First-principles data

tetragonal MgCl2 in I-42d was studied in r2SCAN (remark: doubtful: it relaxed to a cell whose proportions differ from the given one's by over 8%), where its volume per atom equals 28.9 A^3/atom. As measured, MgCl2 (P-3m1) has a volume of 22.68 Å³/atom (diffraction).

triclinic In3NPSb in P1 was studied in PBEsol, where its volume per atom equals 24.0 A^3/atom.

In4N3P in P3m1 was studied in PET-OMat-S (machine-learned potential), where its volume per atom equals 18.4 A^3/atom.

Within r2SCAN-L, half-Heusler MgPtSb (+0.5% biaxial strain in the (110) plane) is found to have a volume per atom of 21.1 A^3/atom.

Within optB88-vdW, monoclinic RbCuCl2 in C2/m is found to have a volume per atom of 39.8 A^3/atom.

Within PET-OMat-S (machine-learned potential), tetragonal TaPd in P4/mmm is found to have a volume per atom of 16.4 A^3/atom.

Within HSE06, rhombohedral ordered In0.25Ga0.75As0.25Sb0.75 in R3m (-4.5% biaxial strain in the (0001) plane) is found to have a volume per atom of 27.0 A^3/atom.

TaAgGa in P4/nmm was studied in r2SCAN+SOC, where its volume per atom equals 17.1 A^3/atom.